Simulation summary

| Compound | Symmetry | Functional | Volume [Å³/atom] | experiment |
|---|---|---|---|---|
| As₃Ba₃Ga | Pnma | HSEsol | 32 | volume = 32.41 Å³/atom (200 K, diffraction) |